AlB2-type NbB2 (P6/mmm)
functional: PBEsol
mean density of states in a window of roughly ±0.2 eV centred on EF: 0.339 states/eV per atom
Fermi velocity averaged over the Fermi surface: 8.182 10⁵ m/s

cubic Co2 Hf1 (Fd-3m, #227), on the lattice of TiCo2
functional: PBEsol
mean density of states in a window of roughly ±0.2 eV centred on EF: 1.151 states/eV per atom
largest atomic spin magnetic moment: 0.000 Bohr magnetons

trigonal Mo1 N2 Zr1 (P-3m1, #164), +1.5% biaxial strain in the (11-20) plane
functional: PBEsol
mean density of states in a window of roughly ±0.2 eV centred on EF: 0.310 states/eV per atom
ΔE vs. the undeformed cell: 9.518 meV atom⁻¹
average in-plane stress (σxx + σyy)/2 (tensile > 0): 9.301 GPa

WC-type NbN (P-6m2), +1.2% shear strain between [1-100] and [11-20]
functional: PBEsol
mean density of states in a window of roughly ±0.2 eV centred on EF: 0.123 states/eV per atom
ΔE vs. the undeformed cell: 0.916 meV atom⁻¹
σ_shear: 2.287 GPa

orthorhombic Co1 Ni2 Pd3 (Amm2, #38), +3% biaxial strain in the (001) plane
functional: PBE
mean density of states in a window of roughly ±0.2 eV centred on EF: 1.476 states/eV per atom
degree of spin polarisation around EF: -78.30 %
largest atomic spin magnetic moment: 2.063 Bohr magnetons
ΔE vs. the undeformed cell: 18.27 meV atom⁻¹
average in-plane stress (σxx + σyy)/2 (tensile > 0): 7.136 GPa

cubic ordered Mo₀.₅W₀.₅Co₂ (F-43m, #216)
functional: PBE
mean density of states in a window of roughly ±0.2 eV centred on EF: 1.664 states/eV per atom
degree of spin polarisation around EF: -13.94 %
largest atomic spin magnetic moment: 0.429 Bohr magnetons

NiAs-type MoN (P63/mmc)
functional: PBE+D3(BJ)
remark: doubtful: the k-mesh, or the interpolation on it, may be too coarse
mean density of states in a window of roughly ±0.2 eV centred on EF: 0.474 states/eV per atom

Heusler MnCo2Ga (Fm-3m)
functional: PBEsol
mean density of states in a window of roughly ±0.2 eV centred on EF: 0.547 states/eV per atom
Fermi velocity averaged over the Fermi surface: 2.048 10⁵ m/s
degree of spin polarisation around EF: 75.75 %
largest atomic spin magnetic moment: 2.575 Bohr magnetons
experimental value: ordered moment = 3 μB (L21, for Mn)

tetragonal C2 Nb1 Ti1 (P4/mmm, #123), +3% biaxial strain in the (001) plane
functional: r2SCAN
mean density of states in a window of roughly ±0.2 eV centred on EF: 0.321 states/eV per atom
Fermi velocity averaged over the Fermi surface: 6.626 10⁵ m/s

CuS2 (Pnnm), +1.5% uniaxial strain along [100]
functional: PBE
mean density of states in a window of roughly ±0.2 eV centred on EF: 0.448 states/eV per atom
ΔE vs. the undeformed cell: 1.018 meV atom⁻¹
applied uniaxial stress (σ > 0 for tension): 1.398 GPa

orthorhombic C2 Si1 Ta1 (Pmm2, #25)
functional: PBE
mean density of states in a window of roughly ±0.2 eV centred on EF: 0.351 states/eV per atom

monoclinic B4 Co2 Fe1 Ni1 (Pm, #6), -1.5% biaxial strain in the (100) plane
functional: PBE
mean density of states in a window of roughly ±0.2 eV centred on EF: 0.297 states/eV per atom
degree of spin polarisation around EF: -25.72 %
largest atomic spin magnetic moment: 0.373 Bohr magnetons
ΔE vs. the undeformed cell: 5.349 meV atom⁻¹
average in-plane stress (σxx + σyy)/2 (tensile > 0): -7.410 GPa

Cu3AuBr4 (I4/mmm)
functional: PBE
remark: doubtful
mean density of states in a window of roughly ±0.2 eV centred on EF: 0.227 states/eV per atom

FeAl (Pm-3m)
functional: PBE
mean density of states in a window of roughly ±0.2 eV centred on EF: 1.068 states/eV per atom
Fermi velocity averaged over the Fermi surface: 3.216 10⁵ m/s
degree of spin polarisation around EF: -73.56 %
largest atomic spin magnetic moment: 0.735 Bohr magnetons
experimental value: ordered moment = 0 μB (for Fe)

tetragonal Al2 Mg1 O6 Pb1 (P4/mmm, #123)
functional: PBE
remark: doubtful: the average over energy may be far from the value at the Fermi level itself, and can even change the other way
mean density of states in a window of roughly ±0.2 eV centred on EF: 0.684 states/eV per atom

TaNbCo6 (P4/mmm), +4.5% uniaxial strain along [001]
functional: WC
mean density of states in a window of roughly ±0.2 eV centred on EF: 1.067 states/eV per atom

rhombohedral Ag2 Al1 Cu2 (R3m, #160), +3.6% uniaxial strain along [0001], other dimensions held
functional: rSCAN
remark: doubtful: the k-mesh, or the interpolation on it, may be too coarse
mean density of states in a window of roughly ±0.2 eV centred on EF: 0.273 states/eV per atom

monoclinic Pt1 Re1 S4 (P2/m, #10)
functional: rev-vdW-DF2
mean density of states in a window of roughly ±0.2 eV centred on EF: 0.551 states/eV per atom

trigonal Au1 Bi1 Cu1 Sn1 (P3m1, #156), +2% biaxial strain in the (11-20) plane, other dimensions held
functional: r2SCAN
mean density of states in a window of roughly ±0.2 eV centred on EF: 0.431 states/eV per atom
Fermi velocity averaged over the Fermi surface: 8.297 10⁵ m/s
ΔE vs. the undeformed cell: 9.603 meV atom⁻¹
average in-plane stress (σxx + σyy)/2 (tensile > 0): 3.274 GPa

tetragonal C3 Hf2 W1 (I4/mmm, #139)
functional: r2SCAN
mean density of states in a window of roughly ±0.2 eV centred on EF: 0.336 states/eV per atom

orthorhombic Nb1 W1 (Cmmm, #65)
functional: WC
mean density of states in a window of roughly ±0.2 eV centred on EF: 0.612 states/eV per atom
Fermi velocity averaged over the Fermi surface: 7.645 10⁵ m/s
isotropic shear modulus μ (Hill approximation): 86.76 GPa
Young's modulus (Voigt–Reuss–Hill average): 233.9 GPa

η2-AlCu, +2.4% biaxial strain in the (001) plane
functional: LDA
mean density of states in a window of roughly ±0.2 eV centred on EF: 0.216 states/eV per atom
ΔE vs. the undeformed cell: 12.43 meV atom⁻¹
average in-plane stress (σxx + σyy)/2 (tensile > 0): 6.007 GPa

Se1 Te1 Ti1, 2D sheet
functional: LDA
mean density of states in a window of roughly ±0.2 eV centred on EF: 0.422 states/eV per atom
average two-dimensional elastic modulus E2D: 55.73 N/m

tetragonal Ge2 La1 Ru2 (I4/mmm, #139)
functional: PBE
mean density of states in a window of roughly ±0.2 eV centred on EF: 0.462 states/eV per atom

tetragonal In1 O4 Sr1 V1 (I4mm, #107)
functional: rSCAN
mean density of states in a window of roughly ±0.2 eV centred on EF: 0.241 states/eV per atom

tetragonal Hf1 N3 V2 (I4/mmm, #139)
functional: PBE
mean density of states in a window of roughly ±0.2 eV centred on EF: 0.606 states/eV per atom

BaCoFeAs2 (I-4m2), +2% biaxial strain in the (001) plane
functional: PBEsol
mean density of states in a window of roughly ±0.2 eV centred on EF: 0.604 states/eV per atom
ΔE vs. the undeformed cell: 6.887 meV atom⁻¹
average in-plane stress (σxx + σyy)/2 (tensile > 0): 2.940 GPa

Cu2TeSe (P-6m2)
functional: PBE
mean density of states in a window of roughly ±0.2 eV centred on EF: 0.571 states/eV per atom

trigonal Al3 Ni2 Rh1 (P-3m1, #164)
functional: PBE
mean density of states in a window of roughly ±0.2 eV centred on EF: 0.564 states/eV per atom
isotropic shear modulus μ (Hill approximation): 50.27 GPa
Young's modulus (Voigt–Reuss–Hill average): 137.2 GPa
C11: 284.8 GPa
C12: 124.9 GPa
C13: 96.51 GPa

hexagonal ordered Ta₀.₅Nb₀.₅C (P-6m2, #187), on the lattice of TaNbN2
functional: PBEsol
mean density of states in a window of roughly ±0.2 eV centred on EF: 0.717 states/eV per atom
Fermi velocity averaged over the Fermi surface: 3.992 10⁵ m/s

Fe5Co4Pd (P4/mmm), +2% biaxial strain in the (001) plane, other dimensions held
functional: PBE
remark: doubtful: the k-mesh, or the interpolation on it, may be too coarse
mean density of states in a window of roughly ±0.2 eV centred on EF: 0.726 states/eV per atom
degree of spin polarisation around EF: -59.35 %

molybdenum ditelluride, 2D sheet, +3% uniaxial strain along a shortest lattice vector
functional: PBE
remark: doubtful
mean density of states in a window of roughly ±0.2 eV centred on EF: 0.143 states/eV per atom